Within HSE06, hafnium digermanide (No. 180) is found to have a computed E_gap of 0.00 eV. Experimentally, HfGe2 (Cmcm) has a band gap of 0 eV (a metal, no gap).
MgCdS2 (P3m1) (-3% uniaxial strain along [1-100]) was studied in HSE06, where its computed E_gap equals 2.78 eV.
magnesium telluride (No. 166) (+1% isotropic strain within the (0001) plane) was studied in DD-r²SCANH, where its computed E_gap equals 3.30 eV. When unstrained MgTe (phase not stated) is measured, the band gap is 3.5 eV (approximate value).
LiMgN3O6 (R3m) was studied in HSE06, where its computed E_gap equals 4.21 eV.
Within HISS, ScWN3 (Pmc21) is found to have a computed E_gap of 2.77 eV.
La2Ge2Se (R-3m) (+2.25% shear strain between [0001] and [11-20]) was studied in r²SCAN+SOC, where its computed E_gap equals 0.00 eV.
InBNP (P3m1) (at 2.5 GPa) was studied in LAK, where its computed E_gap equals 0.43 eV.
Li2RbPSe3S (No. 8) was studied in r²SCAN, where its computed E_gap equals 2.04 eV.
Within HISS, Cu (Fm-3m) (+2% uniaxial strain along [110], other dimensions held) is found to have a computed E_gap of 0.00 eV. Experiment gives unstrained Cu (Fm-3m) a band gap of 0 eV (a metal, no gap).
Al2SSeTe (No. 8) was studied in r²SCAN, where its computed E_gap equals 1.71 eV.
IrSb (P63/mmc) (+1.2% uniaxial strain along [1-100]) was studied in HSE06, where its computed E_gap equals 0.00 eV.
fcc calcium (uniaxial ε_[111] = +3%, ε⊥ = 0) was studied in HSE06, where its computed E_gap equals 0.00 eV. In the lab, unstrained Ca (fcc, Fm-3m) shows a band gap of 0 eV (a metal, no gap).
Within PBE0, CsRbAu2 (P4/mmm) is found to have a computed E_gap of 1.49 eV.
Cu2Ag2Zn (I4/mmm) (on the lattice of Pd2Ag2Zn) was studied in HSE06, where its computed E_gap equals 0.00 eV.
cotunnite-type lead(II) bromide (No. 62) (6 GPa) was studied in DD-r²SCANH, where its computed E_gap equals 4.28 eV. Experiment gives PbBr2 (Pnma) at ambient pressure a band gap of 4.1 eV (8 K, two-photon excitation spectroscopy).
BaMn2Sn2 (No. 139) (strained +2.25% in shear between [100] and [001]) was studied in HISS, where its computed E_gap equals 0.00 eV.
Within HSE06, Ga5NAs4 (No. 44) is found to have a computed E_gap of 0.00 eV.
Pb2SrS3 (No. 164) (at the lattice parameters of Ba2SrS3) was studied in DD-RSH-CAM, where its computed E_gap equals 2.01 eV.
ordered Sn0.5Ge0.5S0.25Se0.75 (No. 6) was studied in evGW0@PBEsol, where its computed E_gap equals 1.02 eV.
Within HSE06, ordered In0.2Ga0.8As (No. 160) is found to have a computed E_gap of 0.82 eV. Experimentally, In0.2Ga0.8As (alloy, F-43m) has a band gap of 1.13 eV (film, 300 K, direct; epitaxial single crystal on (100) GaAs, n = 1e17-1e18 cm-3, electroreflectance).
Within HSE06, ordered Mg0.125Hg0.25Zn0.625Se (No. 156) is found to have a computed E_gap of 1.10 eV.
Re3Se4Te2 (No. 164) was studied in N12-SX, where its computed E_gap equals 0.00 eV.
SrCaTi2SnO8 (Cm) was studied in LAK, where its computed E_gap equals 3.56 eV.
CaAuZn2Pb (No. 107) was studied in optB88-vdW, where its computed E_gap equals 0.00 eV.